First-principles data

With AM05, we obtain for tetragonal Al₂GaFe₃ [P4/mmm] (-1.2% biaxial strain in the (001) plane) a magnetic moment of 0.35 μB/atom.
Calculations on tetragonal GaInCu₂Se₄ [I-4] with GGA-PBEsol (remark: without LO-TO splitting) yield a highest zone-center phonon of 312 cm-1.
In experiments on Bi2Se3 (R-3m), the band gap is 0.27 eV (tetradymite, 298 K). Calculations on rhombohedral bismuth selenide [R-3m] with HSEsol yield a computed smallest direct gap of 0.739 eV.
With r2SCAN+rVV10, we obtain for tetragonal W₂MgBaO₈ [I-4m2] an electron effective mass of 0.90 m_e.
With LDA, we obtain for Y4AgGa [P4/mmm] a density of states within about 0.2 eV of the Fermi level of 1.243 states/eV per atom.
Calculations on tetragonal bismuth oxyselenide [I4/mmm] (+3.6% shear strain between [100] and [001]) with GGA-PBEsol (remark: without LO-TO splitting) yield a highest zone-center phonon of 435 cm-1.
With r²SCAN, we obtain for trigonal CrSrF₆ [P312] (remark: doubtful) an electron effective mass of 6.26 m_e.
Calculations on hexagonal PtLuP [P-6m2] (on the lattice of YPtP) with r²SCAN (remark: without LO-TO splitting) yield a highest zone-center phonon of 307 cm-1.
With HSE, we obtain for MnGaSi [I4/mmm] (+2% biaxial strain in the (001) plane) a computed band gap of 0.00 eV.
With rev-vdW-DF2, we obtain for trigonal Mo₃HfS₆Te₂ [P3m1] a density of states within about 0.4 eV of the Fermi level of 0.214 states/eV per atom.
Calculations on tetragonal PNbO₄ [I4₁/a] with SevenNet-0 (machine-learned potential) (remark: without LO-TO splitting) yield a highest zone-center phonon of 866 cm-1.
With HSE, we obtain for trigonal SbAl₃As₄ [P3m1] a formation energy of -0.31 eV/atom.
With GGA-PBEsol, we obtain for monoclinic Bi₂Ag₂RbK₃ [Pm] a hole mass (harmonic mean over directions) of 1.526 m_e, a shear modulus (Hill average) of 8.16 GPa, a Young's modulus (Hill average) of 21.09 GPa, a Poisson's ratio (Hill average) of 0.292 and a longitudinal speed of sound in a polycrystal of 2.388 km/s.
With BEEF-vdW, we obtain for HfZrTiTe3S3 [P1] a computed band gap of 0.00 eV.
Calculations on rhombohedral Zn₃Cd₂SSe₄ [R3m] (-4.5% biaxial strain in the (11-20) plane, other dimensions held) with HSE yield a computed band gap of 2.03 eV.
Measurements on unstrained YNbO4 (C2/c) find a volume of 12.22 Å³/atom (diffraction). With CHGNet 0.3.0 (machine-learned potential), we obtain for monoclinic yttrium niobate [P2/c] (-1.2% uniaxial strain along [100]) a volume of 12.6 Å³/atom.
With SevenNet-0 (machine-learned potential), we obtain for orthorhombic MoW₃ [Pmm2] a volume of 16.4 Å³/atom.
With GGA-PBEsol, we obtain for rhombohedral ZnPb₄Se₂Te₃ [R3m] a computed smallest direct gap of 0.551 eV.
With GGA-PBEsol, we obtain for hexagonal BiIn₂Ni₃ [P-6m2] a lowest optical phonon at the zone centre (negative if imaginary) of 81.98 cm⁻¹.
Calculations on MgCu2VTe4 [I-42m] (on the lattice of MgCu2SnTe4) with r²SCAN yield a computed band gap of 0.00 eV.
With AM05, we obtain for monoclinic Sn₂CdPbSe₄ [C2/m] a computed smallest direct gap of 0.536 eV.
Calculations on SrCaO2 [R-3m] with AM05 yield a volume of 15.4 Å³/atom.
With MACE-MPA-0 (machine-learned potential), we obtain for Pb4CdS3Se2 [I4mm] a lowest optical phonon at the zone centre (negative if imaginary) of -30.26 cm⁻¹.
Calculations on tetragonal Zn₂HgMgS₄ [I-42m] with PET-OMat-S+D3(BJ) (machine-learned potential) yield an elastic constant C44 of 31.35 GPa, a Poisson's ratio (Hill average) of 0.345, a longitudinal speed of sound in a polycrystal of 4.554 km/s, a transverse speed of sound in a polycrystal of 2.215 km/s and an elastic Debye temperature of 266.1 K.